Computed values

Task: estimate the optPBE-vdW result for monoclinic NbCo$_{3}$NiAg in Cm (Cm atomic arrangement with 42% mixed pairs).
Answer: D(E) averaged from about 0.4 eV below to about 0.4 eV above E$_{F}$ 1.167 states/eV per atom, spin polarisation near the Fermi level -32.26 % and highest spin magnetic moment among all atomic sites 0.705 μ_B

Q: What does r²SCAN give for Pd2GeS6 in C2/m?
A: The conduction-band effective mass is 0.76 m₀.

Q: What does optPBE-vdW give for monoclinic K$_{3}$AsP$_{2}$ in C2/c (uniaxial ε_[100] = +1.6%, ε$_{⊥}$ = 0)?
A: The theoretical band gap E$_{g}$ is 0.6 eV.

Task: estimate the BLYP result for orthorhombic Sr$_{2}$Sn$_{2}$Bi in Cmmm.
Answer: V/N 37 Å³ per atom

Q: What does GGA-PBEsol give for rhombohedral BaAl$_{2}$TiO$_{6}$ in R$\bar{3}$ (using the BaAl$_{2}$HfO$_{6}$ cell parameters)?
A: The optical transition energy (median) is 7.482 eV.

Q: What does PET-MAD-S 1.6 (machine-learned potential) give for tetragonal ordered CdGe$_{0.5}$Si$_{0.5}$As$_{2}$ in I$\bar{4}$2m?
A: The Hill shear modulus is 29.20 GPa, the aggregate Young's modulus Y (VRH) is 75.66 GPa, the elastic modulus C$_{11}$ is 83.00 GPa, the elastic modulus C$_{12}$ is 49.06 GPa, the elastic modulus C$_{13}$ is 47.70 GPa and the elastic modulus C$_{33}$ is 102.3 GPa.

Task: estimate the r²SCAN result for delta′-Ti$_{2}$N in I4$_{1}$/amd.
Answer: V/N 13 Å³ per atom
As measured, it has a volume of 12.58 Å³/atom (diffraction).

Task: estimate the r²SCAN result for tetragonal W$_{4}$Ni in I4/m ((001)-plane biaxial strain: -3%, cell clamped out of plane).
Answer: average nearest-neighbor distance 2.618 Å, shortest bond length from Ni to its first coordination sphere 2.628 Å and longest Ni–X distance (X = first-shell neighbor) 2.628 Å

Q: What does BLYP give for VRu2Ga in P42/mmc (remark: doubtful: it includes the strain energy of another functional's geometry)?
A: The formation energy from the elements is -0.3 eV per atom.

Task: estimate the GGA-PBEsol result for monoclinic Cd$_{5}$HgS$_{3}$TeSe$_{2}$ in Cm (-1.6% equibiaxial strain in (001)).
Answer: strain energy 3.174 meV atom⁻¹ and mean biaxial stress (tension positive) -1.066 GPa

Q: What does RPA@r2SCAN give for rhombohedral AlAgF$_{6}$ in R$\bar{3}$ (remark: doubtful: a missing or small moment may come from starting with too little spin, or none)?
A: The formation energy from the elements is -2.2 eV per atom.

Q: What does HSE give for monoclinic MoRhCo in P2$_{1}$/m?
A: The theoretical band gap E$_{g}$ is 0.0 eV.

Q: What does PET-OMat-S (machine-learned potential) give for trigonal Lu$_{2}$S$_{2}$Te in P$\bar{3}$m1?
A: The incompressibility is 67 GPa.

Q: What does GGA-PBEsol give for Föppl-structure LiO?
A: The elastic modulus C$_{33}$ is 181.2 GPa, the elastic modulus C$_{44}$ is 37.93 GPa, the ν$_{H}$ is 0.220, the longitudinal sound speed in the polycrystalline material is 7.878 km s⁻¹, the v$_{t}$ (polycrystal) is 4.718 km s⁻¹ and the θ$_{D}$ from elastic constants is 777.2 K.

Task: estimate the PET-OMat-S (machine-learned potential) result for pyrite-type SiO2 in Pa-3.
Answer: Hill shear modulus 208.8 GPa, aggregate Young's modulus Y (VRH) 511.4 GPa, elastic modulus C$_{11}$ 611.9 GPa, elastic modulus C$_{12}$ 157.7 GPa, elastic modulus C$_{44}$ 197.5 GPa and ν$_{H}$ 0.224
Measurements on SiO2 (amorphous) find a Young's modulus of 75 GPa (298 K) and a Poisson's ratio of 0.17 (glass). Measurements on SiO2 (amorphous, vitreous) find a shear modulus of 31.5 GPa.

Q: What does GGA-PBEsol give for orthorhombic ordered Zr$_{0.5}$Ti$_{0.5}$FeIrGa in I222?
A: The D(E) averaged from about 0.4 eV below to about 0.4 eV above E$_{F}$ is 0.411 states/eV per atom and the relative energy vs. the P$\bar{4}$m2 ordering with 100% heteroatomic pairs is 69.69 meV atom⁻¹.

Q: What does HSE give for CuSi in F-43m (remark: doubtful: it includes the strain energy of another functional's geometry)?
A: The formation energy from the elements is 0.8 eV per atom.

Task: estimate the r2SCAN+rVV10 result for C28H22O2S4 in P21/c (at 2 GPa).
Answer: conduction-band effective mass 1.77 m₀

Q: What does non-SCC DFTB+LJ (tight binding) give for monoclinic C$_{8}$H$_{10}$N$_{2}$ in P2$_{1}$/c (2 GPa) (remark: doubtful)?
A: The conduction-band effective mass is 9.32 m₀.

Task: estimate the r2SCAN+rVV10 result for rhombohedral Sc$_{8}$Se$_{3}$ in R$\bar{3}$m.
Answer: formation energy from the elements -0.9 eV per atom

Q: What does r²SCAN give for rhombohedral ordered LaMo$_{0.5}$W$_{0.5}$N$_{3}$ in R3 (using the Lu$_{2}$MoWN$_{6}$ cell parameters)?
A: The average nearest-neighbor distance is 1.984 Å and the average La-site bond length (6 nearest neighbors) is 2.557 Å.

Q: What does GGA-PBEsol give for Mo3PbO8 in Immm (remark: doubtful)?
A: The V/N is 12 Å³ per atom.

Task: estimate the HSE result for trigonal PtPdTe$_{3}$Se in P3m1.
Answer: D(E) averaged from about 0.2 eV below to about 0.2 eV above E$_{F}$ 0.281 states/eV per atom

Q: What does rSCAN give for tetragonal CaCu$_{2}$GeS$_{4}$ in I$\bar{4}$2m?
A: The theoretical E$_{g}$^dir is 1.667 eV.

Task: estimate the MACE-MPA-0 (machine-learned potential) result for tetragonal LuSnO in P4/nmm.
Answer: elastic modulus C$_{44}$ 13.59 GPa, ν$_{H}$ 0.339, longitudinal sound speed in the polycrystalline material 3.514 km s⁻¹, v$_{t}$ (polycrystal) 1.734 km s⁻¹ and θ$_{D}$ from elastic constants 216.5 K

Task: estimate the r²SCAN result for Cs2US4 in No. 139 (remark: without LO-TO splitting).
Answer: maximum zone-center phonon frequency (no LO-TO splitting) 351 1/cm

Q: What does revPBE0 give for GaTaO4 in P1?
A: The theoretical band gap E$_{g}$ is 5.3 eV.
In the lab, GaTaO4 (P2/c) shows a band gap of 4.61 eV (powder, diffuse reflectance).

Q: What does LDA give for demicheleite-(Cl) (BiSCl)?
A: The conduction-band effective mass is 0.67 m₀.

Task: estimate the PBEsol+SOC result for tetragonal Hf$_{2}$Co$_{3}$NiSi$_{4}$ in P$\bar{4}$m2.
Answer: net spin moment 0.1 Bohr magnetons per atom

Task: estimate the GGA-PBEsol result for Fe7Co2 in P-3m1 (+1.5% biaxial strain in the (0001) plane).
Answer: V/N 11 Å³ per atom

Q: What does SevenNet-0 (machine-learned potential) give for trigonal Hf$_{3}$CrAl$_{2}$C$_{2}$ in P3m1?
A: The elastic modulus C$_{44}$ is 68.79 GPa, the ν$_{H}$ is 0.309, the longitudinal sound speed in the polycrystalline material is 4.811 km s⁻¹, the v$_{t}$ (polycrystal) is 2.527 km s⁻¹ and the θ$_{D}$ from elastic constants is 339.6 K.

Q: What does HSE give for GeSn11 in P31m (remark: doubtful: it includes the strain energy of another functional's geometry)?
A: The formation energy from the elements is 0.0 eV per atom.